{"formula": "NaLi₂TlTe₃", "sg": "P4/mmm, No. 123", "xc": "DFT-r2SCAN", "remark": "doubtful", "density of states within about 0.4 eV of the Fermi level [states/eV per atom]": 0.371}
{"formula": "Tl₂O", "case": "N substitutional on O in a sheet, 1 out of 12", "xc": "DFT-PBEsol", "remark": "doubtful", "calculated widest gap near the Fermi level [eV]": 0.320}
{"formula": "Mg₃MnTe₄", "sg": "P-4m2, No. 115", "case": "neutral vacant Te site (next to 4 Mg), simulation box of 32 atoms", "xc": "r²SCANh", "calculated widest gap near the Fermi level [eV]": 2.530, "calculated gap between filled and empty levels [eV]": 2.530, "net spin moment of the cell [μB]": 0.000, "largest spin moment on one atom [μB]": 4.430}
{"formula": "BaHfO2", "sg": "R3m", "case": "(11-20) surface, 7.3 Å film", "xc": "DFT-PBEsol", "remark": "doubtful: the gap is so narrow that the bands may be crossed or inverted", "calculated smallest direct gap [eV]": 0.132}
{"formula": "Hf₂Mn", "sg": "Fd-3m, No. 227", "xc": "SevenNet-l3i5 (machine-learned potential)", "formation energy [eV per atom]": -0.1}
{"formula": "Cd₂Zn₃S₄Se", "sg": "Cm, No. 8", "case": "neutral vacant S site (next to 1 Cd and 3 Zn), 30-atom cell, μi = μi(pure element)", "xc": "DFT-PBE", "formation energy [eV]": 2.9}
{"formula": "CoAg(11-20)", "sg": "R-3m, No. 166", "case": "6.8 Å thick film", "xc": "DFT-PBE", "net magnetic moment [μB per atom]": 0.9}
{"formula": "BaSrTi₂O₆", "sg": "Fm-3m, No. 225", "xc": "DFT-PBEsol", "remark": "doubtful: the cell and its end members may not have kept one structure", "energy of mixing from SrTiO3 and BaTiO3 in the I4/mcm structure [meV/atom]": 8.129}
{"formula": "gamma-GaSe", "sg": "R3m", "case": "sheet, 1 layer", "xc": "PET-OMat-S+D3(BJ) (machine-learned potential)", "cleavage energy [J/m²]": 0.3}
{"formula": "antifluorite Li₂O(111)", "case": "13.4 Å thick film", "xc": "MACE-MPA-0+D3(BJ) (machine-learned potential)", "surface energy [J/m²]": 0.9}
{"formula": "Co₂NiCu₂(001)", "sg": "Immm, No. 71", "case": "6.2 Å thick film", "xc": "EAM (force field)", "surface energy [J/m²]": 2.3}
{"formula": "KNaMg₂As₂", "sg": "P4mm, No. 99", "case": "neutral Na on the Mg site, 24-atom cell, μi = μi(pure element)", "xc": "DFT-PBEsol", "formation energy [eV]": 1.5}
{"formula": "ordered Ta₀.₅Nb₀.₅N(11-20)", "sg": "P-6m2, No. 187", "case": "5.8 Å thick film", "xc": "vdW-DF-cx", "density of states within about 0.2 eV of the Fermi level [states/eV per atom]": 0.616}
{"formula": "HgZrS₃(11-20)", "sg": "R-3c, No. 167", "case": "6.6 Å thick film", "xc": "MACE-MPA-0 (machine-learned potential)", "surface energy [J/m²]": 0.2}
{"formula": "NbIn₃N₄", "sg": "Pm-3m, No. 221", "case": "neutral vacant N site (next to 6 In), 32-atom cell, μi = μi(pure element)", "xc": "SevenNet-l3i5 (machine-learned potential)", "formation energy [eV]": -0.9}
{"formula": "Li3Mg2", "sg": "C2/m", "xc": "DFT-PBE", "bulk modulus [GPa]": 23}
{"formula": "CuO", "case": "(101) film, about 8 Å thick, with Se for the outermost O", "xc": "DFT-PBEsol", "mean distance to the nearest neighbour [Å]": 1.966, "height between the outermost atoms [Å]": 7.956, "distance from a replaced site to the nearest atom of the rest of the film [Å]": 2.245}
{"formula": "Li2ZrWO6", "sg": "R3", "case": "Mo substituting for W, 1 in 4", "xc": "DFT-PBEsol", "calculated widest gap near the Fermi level [eV]": 2.824, "calculated gap between filled and empty levels [eV]": 2.824}
{"formula": "LaYO₃(11-20)", "sg": "P3m1, No. 156", "case": "3.8 Å thick film", "xc": "DFT-PBE", "remark": "doubtful: it includes the strain energy of another functional's geometry", "surface energy [J/m²]": 0.9}
{"formula": "β-Si₃N₄(0001)", "sg": "P6₃/m, No. 176", "case": "5.9 Å thick film", "xc": "WC", "ionization potential [eV]": 6.2}
{"formula": "Co₄Pd₃", "case": "slab model of the (100) surface, thickness ≈ 10 Å, indexed as {211} in the underlying cubic cell, Ni substituted for the outermost Pd", "xc": "DFT-PBEsol", "net magnetic moment [μB per atom]": 1.2}
{"formula": "NbC", "sg": "P6₃/mmc, No. 194", "experiment": "NbC (Fm-3m): band gap = 0 eV (a metal, no gap)", "xc": "DFT-PBE", "calculated band gap [eV]": 0.0}
{"formula": "W₃Ge₂Si₄", "sg": "Fmm2, No. 42", "case": "neutral vacant W site (next to 2 Ge and 8 Si), simulation box of 27 atoms", "xc": "TPSS", "density of states within about 0.4 eV of the Fermi level [states/eV per atom]": 0.190}
{"formula": "HfSSe", "sg": "P-6m2, No. 187", "case": "Cl substitutional on Se, 1 out of 8", "xc": "r²SCAN+D3(BJ)", "substitution energy [eV]": -0.9}